With Stillinger-Weber (force field), we obtain for a 2D sheet of molybdenum diselenide (strained +2% along both in-plane axes) a minimum optical phonon frequency ω_min at the Γ point (imaginary modes negative) of 166.5 cm⁻¹.
With DFT (PBE), we obtain for a 2D sheet of BiSbSe3 (remark: doubtful) an IP of 5.9 eV.
With PBEsol0, we obtain for strontium zirconium titanium oxide (Sr2ZrTiO6) (Fm-3m) a calculated direct gap E_g,dir of 4.702 eV.
Calculations on ZrWN (Cm) with r2SCAN meta-GGA yield a density ρ of 11.60 g/cm3, a mean distance to the closest neighbouring atom of 2.128 Å, a length of lattice vector a of 5.362 Å, a lattice constant b of 9.234 Å, a cell length c of 5.014 Å and a β (conventional cell) of 90.09 °.
With SevenNet-0 (machine-learned potential), we obtain for barium lead tin oxide (BaPbSn2O6) (P4/mmm) an average volume per atom of 14 A^3/atom.
With r2SCAN meta-GGA, we obtain for C15 ScAl2 (Fd-3m) a ΔE_f of -0.5 eV per atom. In the lab, ScAl2 (Fd-3m) shows a formation enthalpy of -141.6 kJ/mol (reaction calorimetry).
With PBE+D3(BJ), we obtain for IGZO (R3m) (uniaxially strained by -1% along [11-20]) a directional harmonic mean hole mass ⟨1/m_h*⟩⁻¹ of 1.091 m0.
With PBE+U, we obtain for strontium indium chromium fluoride (SrInCrF6) (P-31c) a largest local magnetic moment (spin contribution) of 2.910 Bohr magnetons.
With PET-OMAD-S (machine-learned potential), we obtain for GaAl5N5P (P3m1) a ΔE_f of -1.1 eV per atom.
With rSCAN, we obtain for Nb2Ti6Si7Ge (Pmmm) (at 6 GPa) an electronic density of states near the Fermi level (within about 0.4 eV) of 0.535 states/eV per atom.
With DFT (PBE), we obtain for Cd4Mn2Se3Te3 (Pm) ((001) plane strained biaxially by -3.6%, remaining dimensions unchanged) a net magnetization of 0.8 μ_B/atom.
With DFT (PBE), we obtain for Zn2SSe (P-4m2) (+3% biaxial strain in the (001) plane) an average volume per atom of 22 A^3/atom.
Calculations on rutile magnesium fluoride (initial structure: rutile) with HSE06@PBE yield a calculated VBM–CBM gap of 9.7 eV. In the lab, it shows a band gap of 12.2 eV.
With DFT (PBE), we obtain for iron cobalt zinc silicide (FeCoZnSi) (F-43m) an average volume per atom of 12 A^3/atom.
Calculations on zinc platinum fluoride (ZnPtF6) (R-3) with vdW-DF-cx yield an electron effective mass of 2.99 m0.
With DFT (PBEsol), we obtain for antiperovskite Ca3NBi a length of lattice vector a of 4.850 Å, a density ρ of 4.997 g/cm3 and a mean distance to the closest neighbouring atom of 2.626 Å. Experiment gives Ca3NBi (Pm-3m) a = 4.888 Å (diffraction).
With DFT (PBE), we obtain for indium aluminum antimonide (InAl2Sb3) (P1) (uniaxially strained by +3% along [001]) (remark: doubtful: it relaxed to a cell whose proportions differ from the given one's by over 8%) an electron effective mass of 0.03 m0.
With DFT (PBE), we obtain for titanium mononitride an electronic density of states near the Fermi level (within about 0.2 eV) of 0.422 states/eV per atom and a mean carrier speed at the Fermi energy of 7.066 10⁵ m/s.
Calculations on InSbSeTe2 (R3m) with PET-OMat-S+D3(BJ) (machine-learned potential) (remark: without LO-TO splitting) yield a highest Γ-point phonon frequency of 173 cm⁻¹.
Calculations on Cd4SnSiO8 (I-4) (uniaxially strained by +0.75% along [001]) with DFT (PBE) yield an average volume per atom of 15 A^3/atom.
Calculations on bromine trifluoride (Cmc21) with PBEsol+D3 yield a directional harmonic mean hole mass ⟨1/m_h*⟩⁻¹ of 1.763 m0.
Calculations on LiAlPI (R3m) with r2SCAN+rVV10 yield a calculated VBM–CBM gap of 0.0 eV.
Calculations on BaAl2 (Fd-3m) with DFT (PBEsol) yield a density ρ of 4.300 g/cm3, a mean distance to the closest neighbouring atom of 3.138 Å, a length of lattice vector a of 8.392 Å and a ⟨d_NN⟩ (Ba site, 16-fold coordination) of 3.518 Å. In experiments on BaAl2 (Fd-3m), a = 8.702 Å.
Calculations on magnesium germanium nitride (P3m1) ((0001) plane strained biaxially by +1%, remaining dimensions unchanged) with DFT (PBEsol) (remark: doubtful: the gap is so narrow that the bands may be crossed or inverted) yield a calculated VBM–CBM gap of 0.1 eV. Experiment gives MgGeN2 (Pna21) a band gap of 4.28 eV (film, optical transmittance).
With PET-OMAD-S (machine-learned potential), we obtain for In2AlP2Sb (P3m1) an average volume per atom of 26 A^3/atom.
Calculations on Ni3Pd3Sn2 intermetallic (Pm) with DFT (PBE) yield an average volume per atom of 15 A^3/atom.
With DFT (PBE), we obtain for nickel indium antimonide (Ni4In7Sb) (R3m) (under biaxial strain of -1.2% in the (0001) plane) a length of lattice vector a of 4.348 Å, a cell length c of 44.08 Å, a density ρ of 8.010 g/cm3, a mean distance to the closest neighbouring atom of 2.667 Å, a shortest Sb nearest-neighbour distance of 2.653 Å and a distance from Sb to its farthest first-shell neighbor of 2.672 Å.
With r2SCAN meta-GGA, we obtain for Na2SrGeS4 (I-42m) (uniaxially strained by +1.5% along [001]) a mean transverse normal strain of -0.421 %.
With rSCAN, we obtain for Ti3AlC (Pm-3m) an average volume per atom of 14 A^3/atom.
Calculations on zirconium oxide (P42/nmc) with optB88-vdW yield an electron effective mass of 0.83 m0.
Calculations on niobium molybdenum nitride (Nb3MoN4) (Pmm2) (uniaxially strained by +3% along [010]) with r2SCAN meta-GGA yield an average volume per atom of 11 A^3/atom.
Calculations on zinc-blende CdTe (F-43m) (+1% uniaxial strain along [111], other dimensions held) with DFT (PBEsol) (remark: doubtful) yield a one-third of the trace of the high-frequency dielectric tensor of 9.670 and a directionally averaged long-wavelength refractive index of 3.110. In experiments on unstrained CdTe (zincblende, F-43m), the electronic permittivity is 7.1 (300 K) and the refractive index is 2.7 (298 K).